DFT results

Within LDA, YMoC2 [P63/mmc, No. 194] (remark: doubtful: it includes the strain energy of another functional's geometry) is found to have an E_form of -0.3 eV atom⁻¹.

Within PBEsol, Hf2CuSn [P4/mmm, No. 123] is found to have an incompressibility of 124 GPa.

FeBe3 [P4/mmm, No. 123] was studied in PBEsol (remark: not the ground state), where its a-axis lattice constant equals 3.184 angstrom, its cell parameter along the c axis equals 3.252 angstrom, its mass density equals 4.175 g/cc, its mean NN distance equals 2.251 angstrom, its shortest Fe–X distance (X in the first shell) equals 2.251 angstrom and its distance from iron to the furthest atom in its first coordination sphere equals 2.276 angstrom.

Within HISS, Li3CeBi2 [P-3m1, No. 164] is found to have a calculated bandgap energy of 0.4 eV.

Within r²SCAN+D3(BJ), Al2B3N5 [R3m, No. 160] (biaxial ε_∥ = -2.25%, (0001) plane) is found to have an elastic strain energy of 17.44 meV per atom and an average in-plane stress (tensile positive) of -17.06 GPa.

CaMg7SeSTe6 [Pm, No. 6] was studied in r2SCAN (remark: doubtful: the cell and its end members may not have kept one structure), where its mixing enthalpy with respect to Pm Mg8SeSTe6 and Pm Ca8SeSTe6 equals 24.70 meV per atom.

Fr2AsP2 [Fmmm, No. 69] was studied in r2SCAN, where its volume equals 39 Å^3/atom.

Within PBEsol, Ca3InO [Pm-3m, No. 221] (at 4 GPa) is found to have a λ_ep of 0.425 and an electronic mean free path at T = 300 K of 4.562 nm.

Sc3Co6CdIn2 [C2/m, No. 12] was studied in r²SCAN+rVV10, where its D(E) averaged from about 0.4 eV below to about 0.4 eV above E_F equals 0.645 states/eV per atom and its mixing enthalpy with respect to P4/mmm ScCo2In and P4/mmm ScCo2Cd equals 16.20 meV per atom.

Mo3WO12 [P1, No. 1] (biaxial ε_∥ = -1.5%, (001) plane) was studied in PET-OMAD-S (machine-learned potential), where its volume equals 13 Å^3/atom.

Ag4Zn2InGa [Cmmm] (-0.75% uniaxial strain along [001]) was studied in HSE06 (remark: without LO-TO splitting), where its highest-frequency Γ mode without LO–TO splitting equals 163 cm-1.

Y2Sc2InN5 [R3m, No. 160] was studied in PBEsol (remark: doubtful), where its low-frequency dielectric constant equals 58.

Au6Ag [P4/mmm, No. 123] was studied in LDA, where its D(E) averaged from about 0.2 eV below to about 0.2 eV above E_F equals 0.250 states/eV per atom.

Within optB88-vdW, HgI [I4/mmm] (remark: without LO-TO splitting) is found to have a highest-frequency Γ mode without LO–TO splitting of 199 cm-1. Experiment gives HgI (I4/mmm) a highest zone-centre phonon of 194 cm⁻¹ (Raman and infrared spectroscopy).

Ca4S3Se [Pm-3m, No. 221] was studied in SCAN+rVV10, where its E_form equals -2.4 eV atom⁻¹.

KIF2 [P63/mmc, No. 194] (biaxial ε_∥ = +3%, (10-10) plane) was studied in r2SCAN, where its elastic strain energy equals 4.021 meV per atom and its average in-plane stress (tensile positive) equals 0.802 GPa.

SrSnSSe [Pmm2, No. 25] was studied in HSE06, where its E_form equals -1.3 eV atom⁻¹.

Within r2SCAN, Y4Ir2AgAuC2 [I4/mmm, No. 139] is found to have a mass density of 9.193 g/cc, a mean NN distance of 2.402 angstrom, an a-axis lattice constant of 7.091 angstrom, a cell parameter along the c axis of 7.679 angstrom, an average distance from Au to its 22 nearest neighbors of 3.608 angstrom and an average distance from Ag to its 22 nearest neighbors of 3.608 angstrom.

SnGe [R-3m, No. 166] (at 0.5 GPa) was studied in r2SCAN, where its D(E) averaged from about 0.2 eV below to about 0.2 eV above E_F equals 0.136 states/eV per atom.

Within PET-OMAD-S (machine-learned potential), Ga3P2Sb [Cm, No. 8] is found to have an E_form of -0.3 eV atom⁻¹.

Within HSEsol, GeSiO4 [Cmmm] is found to have a calculated bandgap energy of 5.2 eV.

Within r2SCAN, MgZnO2 [Pmmn, No. 59] (biaxial ε_∥ = +1.5%, (100) plane) is found to have an a-axis lattice constant of 2.976 angstrom, a lattice parameter b of 4.295 angstrom, a cell parameter along the c axis of 6.078 angstrom, a mass density of 5.202 g/cc, a mean NN distance of 2.113 angstrom and a shortest O–X distance (X in the first shell) of 2.101 angstrom.

PtCu3 [Pmmm] was studied in PBEsol, where its D(E) averaged from about 0.2 eV below to about 0.2 eV above E_F equals 0.359 states/eV per atom, its average Fermi velocity equals 6.634 10⁵ m/s, its Voigt–Reuss–Hill shear modulus equals 63.41 GPa, its E_VRH equals 171.4 GPa, its ν (Hill average) equals 0.352 and its longitudinal sound speed in the polycrystalline material equals 4.631 km/s.

ZrPt2Zn [P4/mmm, No. 123] was studied in BEEF-vdW, where its calculated bandgap energy equals 0.0 eV.